Simulation summary

revTPSS predicts that InGaAlP3 [P3m1, #156] has a mean atomic volume of 22.2 A^3/atom. MACE-MPA-0 (machine-learned potential) gives SnGeSi [Cm, #8] a mean atomic volume of 25.8 A^3/atom. GFN1-xTB (tight binding) gives Pt3S2Se4 [Cm, #8] (uniaxial strain ε = +1% along [001]) (remark: doubtful: it relaxed to a cell whose proportions differ from the given one's by over 8%) a mean atomic volume of 19.0 A^3/atom. PBE+D3(BJ) gives BiSbTe3 [R3m, #160] a mean atomic volume of 32.3 A^3/atom. PBE gives SrAl6HfO12 [C2] (-0.75% biaxial strain in the (001) plane) a mean atomic volume of 12.6 A^3/atom. PET-OMAD-S (machine-learned potential) gives VMoSe5 [I4mm, #107] a mean atomic volume of 34.4 A^3/atom. PBE gives Cs2TaNbO6 [Pmm2, #25] a mean atomic volume of 18.6 A^3/atom. LDA gives ordered Cd0.5Zn0.5Te [R-3m, #166] a mean atomic volume of 24.4 A^3/atom. PBE gives YNi2B2C [I4/mmm, #139] a mean atomic volume of 10.9 A^3/atom. rigid-ion Morse (force field) gives ZnSnO3 [C2/m, #12] a mean atomic volume of 12.7 A^3/atom. MACE-MPA-0 (machine-learned potential) gives InGaSbAs [R3m, #160] a mean atomic volume of 30.2 A^3/atom. r2SCAN gives ZrWMo2N4 [P2/m, #10] (+2% (010) biaxial strain) a mean atomic volume of 10.8 A^3/atom. revPBE predicts that wurtzite GaAs [P6_3mc, #186] (uniaxial strain ε = -0.75% along [11-20]) has a mean atomic volume of 24.8 A^3/atom. As measured, unstrained GaAs (F-43m) has a volume of 22.59 Å³/atom (diffraction). PBEsol gives Cs-I a mean atomic volume of 108.3 A^3/atom. Experiment gives it a volume of 110.45 Å³/atom (5 K, diffraction). PBE gives rock-salt AgCl [Fm-3m] (+1% biaxial strain in the (001) plane) a mean atomic volume of 22.2 A^3/atom. In experiments on unstrained AgCl (Fm-3m), the volume is 21.33 Å³/atom (diffraction). GFN1-xTB (tight binding) predicts that ordered InAs0.75P0.25 [P-43m, #215] has a mean atomic volume of 27.7 A^3/atom. CHGNet 0.3.0 (machine-learned potential) gives hcp Au a mean atomic volume of 18.1 A^3/atom. Experiment gives it a volume of 17.77 Å³/atom (diffraction). SevenNet-0 (machine-learned potential) gives MnIrAl2 [P4/mmm, #123] a mean atomic volume of 13.5 A^3/atom. MACE-MPA-0+D3(BJ) (machine-learned potential) predicts that CsPbFBr2 [P4/mmm, #123] has a mean atomic volume of 35.5 A^3/atom. PBE predicts that Mg2Ni3P [R-3m] has a mean atomic volume of 13.0 A^3/atom. CHGNet 0.3.0 (machine-learned potential) predicts that SrHfO3 [R3m, #160] (remark: doubtful) has a mean atomic volume of 14.2 A^3/atom. PBE+U gives Rb5Fe2VO6 [I-42d, #122] a mean atomic volume of 21.1 A^3/atom. PBEsol predicts that Fe3Co3Si2 [R3m] (-3% biaxial strain in the (0001) plane) has a mean atomic volume of 10.3 A^3/atom. GFN1-xTB (tight binding) gives ordered Ge0.75Sn0.25 [P-3m1, #164] a mean atomic volume of 26.3 A^3/atom. PBEsol predicts that Pt6CoNiSi8 [Cm, #8] has a mean atomic volume of 14.1 A^3/atom. PBE gives ordered KCl0.5Br0.5 [P4/mmm, #123] (pressurized to 1.5 GPa) a mean atomic volume of 32.3 A^3/atom. PET-MAD-S 1.6 (machine-learned potential) predicts that In4GaAl3N8 [Cm, #8] has a mean atomic volume of 13.0 A^3/atom. PET-MAD-S 1.6 (machine-learned potential) predicts that K5LiSe3 [P-62m, #189] (pressurized to 2 GPa) has a mean atomic volume of 30.7 A^3/atom. LDA gives Cd3SeTe2 [C222, #21] (-4.5% (100) biaxial strain) a mean atomic volume of 26.7 A^3/atom. PET-OMat-S (machine-learned potential) gives Cd3F2Br4 [I4/mmm] (at 4.5 GPa) a mean atomic volume of 27.8 A^3/atom. PET-MAD-S 1.6+D3(BJ) (machine-learned potential) gives 4H-SiC (uniaxial strain ε = -2% along [0001]) a mean atomic volume of 10.1 A^3/atom. Measurements on unstrained SiC (R3m) find a volume of 10.36 Å³/atom (diffraction). SevenNet-l3i5 (machine-learned potential) predicts that ordered Mg0.375Zn0.625O [Pm, #6] (Pm-ordered, unlike-pair fraction 54%) has a mean atomic volume of 12.3 A^3/atom.